First-principles data

Ba2MgPt2Sn3 [Cm]
functional: r2SCAN
remark: metallic, and in good metals electrons carry most of the heat
B/G ratio: 2.00
longitudinal elastic wave velocity (v<sub>l</sub>): 3.35 km s⁻¹
sound velocity v<sub>T</sub> (shear mode): 1.84 km s⁻¹
average sound velocity: 2.05 km s⁻¹
Θ<sub>D</sub>: 203 K
minimum lattice thermal conductivity: 0.43 W/(m·K)

LiTl2RhCl6 [P-3m1]
functional: r2SCAN+rVV10
B/G ratio: 2.92
longitudinal elastic wave velocity (v<sub>l</sub>): 2.45 km s⁻¹
sound velocity v<sub>T</sub> (shear mode): 1.19 km s⁻¹
average sound velocity: 1.34 km s⁻¹
Θ<sub>D</sub>: 138 K
minimum lattice thermal conductivity: 0.33 W/(m·K)

hexagonal Y<sub>3</sub>Mg<sub>3</sub>IrCu<sub>2</sub> [P-62m, hexagonal]
functional: r2SCAN
remark: metallic, and in good metals electrons carry most of the heat
B/G ratio: 2.96
longitudinal elastic wave velocity (v<sub>l</sub>): 4.21 km s⁻¹
sound velocity v<sub>T</sub> (shear mode): 2.03 km s⁻¹
average sound velocity: 2.28 km s⁻¹
Θ<sub>D</sub>: 245 K
minimum lattice thermal conductivity: 0.60 W/(m·K)

CdFe2Br8 [C2/m]
functional: r2SCAN+U+rVV10
B/G ratio: 2.02
longitudinal elastic wave velocity (v<sub>l</sub>): 2.15 km s⁻¹
sound velocity v<sub>T</sub> (shear mode): 1.17 km s⁻¹
average sound velocity: 1.31 km s⁻¹
Θ<sub>D</sub>: 124 K
minimum lattice thermal conductivity: 0.25 W/(m·K)

rhombohedral K<sub>6</sub>PuO<sub>6</sub> [R-3, rhombohedral]
functional: r2SCAN
B/G ratio: 1.44
longitudinal elastic wave velocity (v<sub>l</sub>): 3.58 km s⁻¹
sound velocity v<sub>T</sub> (shear mode): 2.15 km s⁻¹
average sound velocity: 2.38 km s⁻¹
Θ<sub>D</sub>: 267 K
minimum lattice thermal conductivity: 0.62 W/(m·K)

Ti4ZnGaN2 [P-6m2]
functional: r2SCAN
remark: metallic, and in good metals electrons carry most of the heat
B/G ratio: 1.44
longitudinal elastic wave velocity (v<sub>l</sub>): 7.42 km s⁻¹
sound velocity v<sub>T</sub> (shear mode): 4.45 km s⁻¹
average sound velocity: 4.93 km s⁻¹
Θ<sub>D</sub>: 625 K
minimum lattice thermal conductivity: 1.6 W/(m·K)

Sr2RhInN [P4/mmm]
functional: r2SCAN
remark: metallic, and in good metals electrons carry most of the heat
B/G ratio: 2.73
longitudinal elastic wave velocity (v<sub>l</sub>): 4.04 km s⁻¹
sound velocity v<sub>T</sub> (shear mode): 2.00 km s⁻¹
average sound velocity: 2.25 km s⁻¹
Θ<sub>D</sub>: 234 K
minimum lattice thermal conductivity: 0.55 W/(m·K)

Sr<sub>2</sub>ZnGe<sub>2</sub>O<sub>7</sub> melilite
functional: r2SCAN
B/G ratio: 2.25
longitudinal elastic wave velocity (v<sub>l</sub>): 5.43 km s⁻¹
sound velocity v<sub>T</sub> (shear mode): 2.87 km s⁻¹
average sound velocity: 3.21 km s⁻¹
Θ<sub>D</sub>: 389 K
minimum lattice thermal conductivity: 1.0 W/(m·K)

Nb4GeB [P4/mcc]
functional: r2SCAN
remark: metallic, and in good metals electrons carry most of the heat
B/G ratio: 1.63
longitudinal elastic wave velocity (v<sub>l</sub>): 6.75 km s⁻¹
sound velocity v<sub>T</sub> (shear mode): 3.92 km s⁻¹
average sound velocity: 4.35 km s⁻¹
Θ<sub>D</sub>: 521 K
minimum lattice thermal conductivity: 1.3 W/(m·K)

orthorhombic Pr<sub>4</sub>Mg<sub>5</sub>Ge<sub>6</sub> [Cmc2<sub>1</sub>, orthorhombic]
functional: r2SCAN
remark: metallic, and in good metals electrons carry most of the heat
B/G ratio: 1.31
longitudinal elastic wave velocity (v<sub>l</sub>): 4.97 km s⁻¹
sound velocity v<sub>T</sub> (shear mode): 3.06 km s⁻¹
average sound velocity: 3.38 km s⁻¹
Θ<sub>D</sub>: 349 K
minimum lattice thermal conductivity: 0.74 W/(m·K)

Ca2Y3S6 [C2/m]
functional: r2SCAN
remark: metallic, and in good metals electrons carry most of the heat
B/G ratio: 1.48
longitudinal elastic wave velocity (v<sub>l</sub>): 5.85 km s⁻¹
sound velocity v<sub>T</sub> (shear mode): 3.49 km s⁻¹
average sound velocity: 3.86 km s⁻¹
Θ<sub>D</sub>: 398 K
minimum lattice thermal conductivity: 0.86 W/(m·K)

rhombohedral NiCo<sub>4</sub>VS<sub>8</sub> [R3m, rhombohedral]
functional: r2SCAN
B/G ratio: 1.89
longitudinal elastic wave velocity (v<sub>l</sub>): 6.65 km s⁻¹
sound velocity v<sub>T</sub> (shear mode): 3.70 km s⁻¹
average sound velocity: 4.12 km s⁻¹
Θ<sub>D</sub>: 498 K
minimum lattice thermal conductivity: 1.3 W/(m·K)

orthorhombic SiS2 [Ibam]
functional: r2SCAN+rVV10
B/G ratio: 2.12
longitudinal elastic wave velocity (v<sub>l</sub>): 3.64 km s⁻¹
sound velocity v<sub>T</sub> (shear mode): 1.96 km s⁻¹
average sound velocity: 2.18 km s⁻¹
Θ<sub>D</sub>: 224 K
minimum lattice thermal conductivity: 0.50 W/(m·K)

monoclinic Pd<sub>4</sub>BBi [C2/c, monoclinic]
functional: r2SCAN
remark: metallic, and in good metals electrons carry most of the heat
B/G ratio: 4.41
longitudinal elastic wave velocity (v<sub>l</sub>): 3.90 km s⁻¹
sound velocity v<sub>T</sub> (shear mode): 1.63 km s⁻¹
average sound velocity: 1.84 km s⁻¹
Θ<sub>D</sub>: 219 K
minimum lattice thermal conductivity: 0.63 W/(m·K)

skutterudite LaRu<sub>4</sub>Sb<sub>12</sub>
functional: r2SCAN
remark: metallic, and in good metals electrons carry most of the heat
B/G ratio: 1.84
longitudinal elastic wave velocity (v<sub>l</sub>): 4.69 km s⁻¹
sound velocity v<sub>T</sub> (shear mode): 2.63 km s⁻¹
average sound velocity: 2.93 km s⁻¹
Θ<sub>D</sub>: 302 K
minimum lattice thermal conductivity: 0.67 W/(m·K)
measured: Debye temperature = 275 K (single crystal, calorimetric, relaxation calorimetry)

cubic MgRhSb [F-43m, cubic]
functional: r2SCAN
remark: metallic, and in good metals electrons carry most of the heat
B/G ratio: 2.85
longitudinal elastic wave velocity (v<sub>l</sub>): 4.76 km s⁻¹
sound velocity v<sub>T</sub> (shear mode): 2.33 km s⁻¹
average sound velocity: 2.61 km s⁻¹
Θ<sub>D</sub>: 287 K
minimum lattice thermal conductivity: 0.71 W/(m·K)

orthorhombic BaPdAl<sub>4</sub> [Pmma, orthorhombic]
functional: r2SCAN
remark: metallic, and in good metals electrons carry most of the heat
B/G ratio: 1.50
longitudinal elastic wave velocity (v<sub>l</sub>): 4.88 km s⁻¹
sound velocity v<sub>T</sub> (shear mode): 2.90 km s⁻¹
average sound velocity: 3.21 km s⁻¹
Θ<sub>D</sub>: 341 K
minimum lattice thermal conductivity: 0.76 W/(m·K)

HfZrTa2Sn2 [I4mm]
functional: r2SCAN
remark: metallic, and in good metals electrons carry most of the heat
B/G ratio: 3.24
longitudinal elastic wave velocity (v<sub>l</sub>): 4.15 km s⁻¹
sound velocity v<sub>T</sub> (shear mode): 1.94 km s⁻¹
average sound velocity: 2.18 km s⁻¹
Θ<sub>D</sub>: 236 K
minimum lattice thermal conductivity: 0.59 W/(m·K)

monoclinic Ca<sub>2</sub>YVO<sub>6</sub> [P2<sub>1</sub>/c, monoclinic]
functional: r2SCAN
B/G ratio: 1.99
longitudinal elastic wave velocity (v<sub>l</sub>): 7.84 km s⁻¹
sound velocity v<sub>T</sub> (shear mode): 4.30 km s⁻¹
average sound velocity: 4.79 km s⁻¹
Θ<sub>D</sub>: 619 K
minimum lattice thermal conductivity: 1.7 W/(m·K)

trigonal Y<sub>3</sub>Bi<sub>2</sub>Se [P-3m1, trigonal]
functional: r2SCAN+rVV10
remark: metallic, and in good metals electrons carry most of the heat
B/G ratio: 1.63
longitudinal elastic wave velocity (v<sub>l</sub>): 4.06 km s⁻¹
sound velocity v<sub>T</sub> (shear mode): 2.36 km s⁻¹
average sound velocity: 2.61 km s⁻¹
Θ<sub>D</sub>: 255 K
minimum lattice thermal conductivity: 0.52 W/(m·K)

orthorhombic Y<sub>4</sub>RhPt<sub>3</sub> [Pmm2, orthorhombic]
functional: r2SCAN
remark: metallic, and in good metals electrons carry most of the heat
B/G ratio: 3.59
longitudinal elastic wave velocity (v<sub>l</sub>): 3.85 km s⁻¹
sound velocity v<sub>T</sub> (shear mode): 1.74 km s⁻¹
average sound velocity: 1.96 km s⁻¹
Θ<sub>D</sub>: 208 K
minimum lattice thermal conductivity: 0.52 W/(m·K)

Zr2MoGe2 [P4/mbm]
functional: r2SCAN
remark: metallic, and in good metals electrons carry most of the heat
B/G ratio: 1.79
longitudinal elastic wave velocity (v<sub>l</sub>): 5.99 km s⁻¹
sound velocity v<sub>T</sub> (shear mode): 3.39 km s⁻¹
average sound velocity: 3.77 km s⁻¹
Θ<sub>D</sub>: 429 K
minimum lattice thermal conductivity: 1.0 W/(m·K)

monoclinic CaY<sub>2</sub>Co<sub>4</sub>Ga<sub>2</sub> [C2/m, monoclinic]
functional: r2SCAN
remark: metallic, and in good metals electrons carry most of the heat
B/G ratio: 2.33
longitudinal elastic wave velocity (v<sub>l</sub>): 4.76 km s⁻¹
sound velocity v<sub>T</sub> (shear mode): 2.49 km s⁻¹
average sound velocity: 2.78 km s⁻¹
Θ<sub>D</sub>: 313 K
minimum lattice thermal conductivity: 0.77 W/(m·K)

orthorhombic Mn<sub>5</sub>Co<sub>6</sub>Ga [Cmmm, orthorhombic]
functional: r2SCAN
remark: metallic, and in good metals electrons carry most of the heat
B/G ratio: 1.67
longitudinal elastic wave velocity (v<sub>l</sub>): 6.55 km s⁻¹
sound velocity v<sub>T</sub> (shear mode): 3.78 km s⁻¹
average sound velocity: 4.20 km s⁻¹
Θ<sub>D</sub>: 555 K
minimum lattice thermal conductivity: 1.5 W/(m·K)